formula, space group, system, functional, remark, result, experiment
wurtzite cadmium selenide, "P6₃mc, No. 186", -0.8% biaxial strain in the (11-20) plane, PBEsol, -, out-of-plane strain ε⊥ for the (112̄0) orientation 0.923 %, -
kyanite (Al₂SiO₅), -, +1.5% uniaxial strain along [001], rigid-ion Morse (force field), -, cell volume per atom 9.1 Å3/atom, unstrained Al2SiO5 (P-1): volume = 9.13 Å³/atom (diffraction)
HfWSiPd, "Pmmm, No. 47", -, PBEsol, doubtful: it includes the strain energy of another functional's geometry, E_form -0.34 eV per atom, -
ZrMnCu₂, "P4mm, No. 99", on the lattice of ZrTiCu2, r²SCAN, -, N(E) within ~0.4 eV of EF 0.692 states/eV per atom; spin polarization P close to the Fermi level -9.87 %; maximum spin magnetic moment on a single atom 4.118 μB, -
InAl₂Sb₃, "Imm2, No. 44", -, GW (G0W0@PBEsol), -, calculated energy gap 1.18 eV, -
gallium phosphide, "P6₃/mmc, No. 194", at 1.5 GPa, rev-vdW-DF2, -, C33 25.51 GPa; C44 3.75 GPa; Poisson's ratio (Voigt–Reuss–Hill average) 0.357, GaP (F-43m) at ambient pressure: Poisson's ratio = 0.31 (single crystal)
HgGeI4, -, sheet, PBEsol, doubtful, calculated energy gap 1.06 eV, -
RuPdNi₂Ge₄, "Pm, No. 6", -1.5% biaxial strain in the (001) plane, r²SCAN, -, N(E) within ~0.2 eV of EF 0.303 states/eV per atom; strain energy 4.999 meV per atom; average in-plane stress (tensile positive) -3.688 GPa, -
Rb₂CaH₄, "I4/mmm, No. 139", -1% biaxial strain in the (110) plane, r²SCAN, -, lowest zone-centre optic mode frequency (negative when imaginary) 58.63 1/cm, -
ZrReS₄, "P6̄m2, No. 187", at 2 GPa, rev-vdW-DF2, -, lattice parameter a 3.372 Å; cell length c 11.64 Å; ρ 5.877 g/cc; average nearest-neighbor distance ⟨dNN⟩ 2.477 Å; ⟨d⟩ from the Zr site to its 6 NNs 2.535 Å, -
In2GeSnO7, Cm, -, MACE-MPA-0 (machine-learned potential), -, K0 98 GPa, -
ordered W₀.₅Mo₀.₅O₂, "Pnc2, No. 30", -, SevenNet-0 (machine-learned potential), doubtful: it relaxed to a cell whose proportions differ from the given one's by over 8%, lowest zone-centre optic mode frequency (negative when imaginary) 90.88 1/cm, -
Cs₂PbSnI₆, "P4/m, No. 83", -3.6% biaxial strain in the (001) plane, PBE, -, conduction-band effective mass 0.12 m0, -
Li₂MgSb₂O₇, "I4/mmm, No. 139", at 12 GPa, PBE, -, volumetric change -10.90 %, -
GaAl₂AsSb₂, "Cm, No. 8", -, HSE06@PBE, -, calculated energy gap 1.39 eV, -
Sr₂MnFeO₆, "P4/mmm, No. 123", +2.25% shear strain between [110] and [001], LDA+U, -, calculated energy gap 0.00 eV, -
CoRu₂, "Fm3̄m, No. 225", -, optB86b-vdW, -, N(E) within ~0.2 eV of EF 1.543 states/eV per atom; mean Fermi speed 3.101 10⁵ m/s; spin polarization P close to the Fermi level -15.90 %; maximum spin magnetic moment on a single atom 0.932 μB, -
H₂FeO₂, -, "free-standing 2D crystal, +0.5% biaxial strain in its plane", r²SCAN, without LO-TO splitting, maximum zone-center phonon frequency (no LO-TO splitting) 3851 1/cm, -
body-centered cubic tungsten, -, -, PBE, -, K0 307 GPa, "bulk modulus = 300 GPa (single crystal, from single-crystal elastic constants)"
SrPbP, P-6m2, at 4 GPa, r²SCAN, -, N(E) within ~0.2 eV of EF 0.314 states/eV per atom; mean Fermi speed 6.765 10⁵ m/s, -
KCdSb, "P4/nmm, No. 129", -, PBEsol, without LO-TO splitting, maximum zone-center phonon frequency (no LO-TO splitting) 144 1/cm, -
ordered SnS₀.₆Se₁.₄, "Cm, No. 8", -, PBEsol+D3(BJ), -, calculated minimum direct band gap 0.557 eV, -
Zr3TiSi4, Pm, -, PBE, -, cell volume per atom 17.1 Å3/atom, -
Pb2NiSe2Te, P3m1, -, vdW-DF-cx, -, N(E) within ~0.2 eV of EF 0.541 states/eV per atom, -
LiPO2, P3m1, -, PBE+rVV10L, -, calculated energy gap 1.50 eV, -
zinc blende gallium arsenide, -, -1% uniaxial strain along [001], Tersoff (force field), without LO-TO splitting, maximum zone-center phonon frequency (no LO-TO splitting) 352 1/cm, "unstrained GaAs (F-43m): highest zone-centre phonon = 269.1 cm⁻¹ (polycrystal, 295 K, micro-Raman)"
cesium oxide, "R3̄m, No. 166", -, PBE+D3, doubtful: it relaxed to a cell whose proportions differ from the given one's by over 8%, direction-averaged hole mass mh (harmonic mean) 2.117 m0, -
ordered In₀.₂₅Ga₀.₇₅N, "P3m1, No. 156", +1% biaxial strain in the (0001) plane, LDA, -, strain energy 2.755 meV per atom; average in-plane stress (tensile positive) 3.562 GPa, -
niobium disilicide, "P6/mmm, No. 191", -, PBE+rVV10L, -, E_form -0.10 eV per atom, NbSi2 (P6222): formation enthalpy = -32.1 kcal/mol (298 K)
CsCl-type TiRh, -, -, PBEsol, -, ρ 8.594 g/cc; average nearest-neighbor distance ⟨dNN⟩ 2.665 Å; lattice parameter a 3.077 Å; minimum distance from Rh to any other atom 2.665 Å, "a = 3.126 Å (CsCl type, 1273 K, X-ray diffraction); TiRh (phase not stated): density = 8.31 g/cm³"
GeMgO₂, "P2₁/m, No. 11", -, PBEsol, -, ⟨d⟩ from the Ge site to its 4 NNs 2.030 Å, -
CrSi2-type tantalum digermanide, -, "-4.5% biaxial strain in the (10-10) plane, other dimensions held", PBE, -, N(E) within ~0.2 eV of EF 0.341 states/eV per atom; strain energy 98.28 meV per atom; average in-plane stress (tensile positive) -23.72 GPa, -